Calculated properties

Zr2CSi (Pmmn) by DFT-PBE => volume 16.3 Å³/atom
rhombohedral dichromium triselenide (R-3), on the lattice of Cr2S3 by DFT (LDA) => density of states within about 0.2 eV of the Fermi level 0.734 states/eV per atom, spin polarisation near the Fermi level 21.16 %, largest spin moment on one atom 1.696 μB
orthorhombic Hf4TiB5 (Immm) by LAK (remark: doubtful: it includes the strain energy of another functional's geometry) => formation energy -0.36 eV/atom
AsP, sheet by DFT-PBEsol => electron affinity 3.98 eV
orthorhombic TiW (Cmmm), -0.8% biaxial strain in the (010) plane by EAM (force field) (remark: without LO-TO splitting) => highest zone-center phonon 296 cm-1
monoclinic Cd4Mn2Se3Te3 (Pm) by DFT-r2SCAN => magnetic moment 0.83 μB/atom
Ba2ScTaO6 (Pmm2) by rSCAN => hole mass (harmonic mean over directions) 1.637 m_e
orthorhombic HfZr3O8 (Amm2), at 15 GPa by DFT-PBE => lattice constant a 3.546 Å, lattice constant b 7.091 Å, lattice constant c 10.16 Å, density 7.542 g/cm³, mean distance to the nearest neighbour 2.071 Å, shortest distance from O to its first shell of neighbours 2.062 Å
rhombohedral LiF2H (R-3m) by PBE0@PBE => calculated band gap 11.11 eV
tetragonal lead metastannate (P4mm) by DFT (LDA) => calculated band gap 1.40 eV [experiment: PbSnO3 (Fd-3m): band gap = 2.8 eV (powder, UV-vis diffuse reflectance)]
PVO4 (I41/a) by DFT-PBEsol (remark: doubtful) => formation energy -1.99 eV/atom
rhombohedral GeSn5N8 (R-3m) by DFT-PBEsol => density 7.277 g/cm³, mean distance to the nearest neighbour 2.080 Å, lattice constant a 6.319 Å, lattice constant c 15.41 Å, mean distance from the Sn site to its first shell of neighbours 2.145 Å
Nb5Si3 (P63/mcm) by DFT (LDA) => volume 15.7 Å³/atom [experiment: Nb5Si3 (I4/mcm): volume = 16.03 Å³/atom (diffraction)]
orthorhombic InAl2As2Sb (Imm2) by PET-OMAD-S (machine-learned potential) => lowest optical phonon at the zone centre (negative if imaginary) 54.20 cm⁻¹
LaYScAlO6 (R3) by DFT-PBE (remark: doubtful) => electron effective mass 1.93 m_e
cubic Ag2Pb (Fm-3m), on the lattice of Mg2Pb by PW91 => calculated band gap 0.00 eV